{"compound": "Na4BaAs2", "space_group": "R-3m", "system": "+2% biaxial strain in the (10-10) plane", "method": "SevenNet-0 (machine-learned potential)", "average volume per atom [Å3/atom]": 29}
{"compound": "MgZnCo4S8", "space_group": "F-43m", "system": "-1% biaxial strain in the (111) plane", "method": "CHGNet 0.3.0 (machine-learned potential)", "average volume per atom [Å3/atom]": 16}
{"compound": "3R-ScCuO2", "system": "+3% biaxial strain in the (0001) plane", "method": "TPSS", "average volume per atom [Å3/atom]": 14, "experimental value": "unstrained ScCuO2 (R-3m): volume 12.75 Å³/atom (diffraction)"}
{"compound": "MgCd2Hg2S5", "space_group": "R3m", "system": "at 8 GPa", "method": "DFT-r2SCAN", "average volume per atom [Å3/atom]": 23}
{"compound": "C14H10N4O4", "space_group": "P-1", "method": "rVV10", "average volume per atom [Å3/atom]": 10, "experimental value": "volume 10.53 Å³/atom (298 K, diffraction)"}
{"compound": "Pd2Ni", "space_group": "P-3m1", "method": "DFT-PBEsol", "average volume per atom [Å3/atom]": 13}
{"compound": "Y2CoIn8", "space_group": "P4/mmm", "method": "DFT-PBEsol", "average volume per atom [Å3/atom]": 22}
{"compound": "NbMo3S2Se6", "space_group": "P-6m2", "method": "rev-vdW-DF2", "average volume per atom [Å3/atom]": 20}
{"compound": "Ti2FeAuCo2Al2", "space_group": "P-4m2", "system": "+0.75% biaxial strain in the (001) plane", "method": "DFT-PBEsol", "average volume per atom [Å3/atom]": 13}
{"compound": "Li2CdSTe", "space_group": "P3m1", "system": "+3% biaxial strain in the (0001) plane", "method": "DFT-HSE06", "average volume per atom [Å3/atom]": 23}
{"compound": "TiTaRe3", "space_group": "Fmm2", "system": "-3.6% biaxial strain in the (001) plane", "method": "DFT-r2SCAN", "average volume per atom [Å3/atom]": 15}
{"compound": "plumbous oxide (PbO)", "space_group": "Amm2", "method": "DFT-PBEsol", "average volume per atom [Å3/atom]": 24, "experimental value": "PbO (P4/nmm): volume 19.84 Å³/atom (diffraction)"}
{"compound": "elemental gallium (Ga)", "space_group": "R-3m", "method": "DFT-r2SCAN", "average volume per atom [Å3/atom]": 22, "experimental value": "Ga (Cmcm): volume 18.63 Å³/atom (220 K, diffraction)"}
{"compound": "LuAlH6", "space_group": "R-3m", "system": "at 4 GPa", "method": "r2SCAN+D4", "average volume per atom [Å3/atom]": 8}
{"compound": "KBe2F5", "space_group": "C2", "system": "-1% uniaxial strain along [001]", "method": "DFT-r2SCAN", "average volume per atom [Å3/atom]": 13}
{"compound": "AuIn2", "space_group": "Fm-3m", "method": "DFT-PBEsol", "average volume per atom [Å3/atom]": 23, "experimental value": "volume 22.91 Å³/atom (diffraction)"}